Computed values

K₂SO₄ (potassium sulphate) (Pnma) / r²SCAN+D3 / unit cell dimension a: 7.405 Å / b-axis lattice constant: 5.688 Å / c lattice constant: 9.954 Å [experimental value: a = 7.451, b = 5.75, c = 10.04 Å (200 K, diffraction, on the paper's own axes)]
CdP₄ (cadmium tetraphosphide) (P2₁/c) / r²SCAN+D3 / unit cell dimension a: 5.247 Å / b-axis lattice constant: 5.139 Å / c lattice constant: 7.618 Å / lattice parameter β: 99.42 ° [experimental value: a = 5.27, b = 5.19, c = 7.66 Å (X-ray diffraction, on the paper's own axes)]
Pd2Al (Pnma) / vdW-DF-cx / unit cell dimension a: 5.402 Å / b-axis lattice constant: 4.060 Å / c lattice constant: 7.793 Å
spinel tricobalt tetroxide / AM05 / unit cell dimension a: 7.983 Å [experimental value: a = 8.083 Å (normal spinel, powder XRD)]
LaPdBi (F-43m) / vdW-DF-cx / unit cell dimension a: 6.855 Å [experimental value: a = 6.82 Å]
B2 ScRh (Pm-3m) / r²SCAN / unit cell dimension a: 3.210 Å [experimental value: a = 3.206 Å (CsCl type)]
B2 YIr (Pm-3m) / GGA-PBEsol / unit cell dimension a: 3.385 Å [experimental value: a = 3.4 Å (diffraction)]
BiCdO₂Cl (P2₁/m) / BLYP (remark: it relaxed far from the starting structure) / unit cell dimension a: 6.790 Å / b-axis lattice constant: 4.308 Å / c lattice constant: 7.794 Å / lattice parameter β: 89.87 ° [experimental value: a = 7.588, b = 4.14, c = 6.059 Å (293 K, powder X-ray diffraction, on the paper's own axes)]